Computed values

[r²SCAN+D3(BJ)] LiP2VS6 [P2/c, No. 13] (remark: not the ground state): mean atomic volume = 19.4 Å³/atom
[r²SCAN+D3(BJ)] C4H6AuF6N2P [Pa-3], +2% uniaxial strain along [110]: mean atomic volume = 11.4 Å³/atom [measured: unstrained C4H6AuF6N2P (Pa-3): volume = 11.80 Å³/atom (90 K, diffraction)]
[SevenNet-0 (machine-learned potential)] AgSnBi [P-43m, No. 215]: mean atomic volume = 28.1 Å³/atom
[DFT-r2SCAN] Ti8Ge [I4/mmm, No. 139], uniaxially strained by +1% along [110]: mean atomic volume = 16.8 Å³/atom
[OFR2] MnFe11Ir4 [Pm-3m, No. 221], +1.6% (001) biaxial strain: mean atomic volume = 12.5 Å³/atom
[DFT-HSE06] K4CdCl6 [R-3c, No. 167], -3% (0001) biaxial strain: mean atomic volume = 28.3 Å³/atom [measured: unstrained K4CdCl6 (R-3c): volume = 28.41 Å³/atom (diffraction)]
[DFT-r2SCAN] Cd2OTe [I-42d, No. 122], -1.5% (100) biaxial strain: mean atomic volume = 23.8 Å³/atom
[MACE-MPA-0 (machine-learned potential)] Rh3Ru5 [P2/m], at 6 GPa: mean atomic volume = 13.8 Å³/atom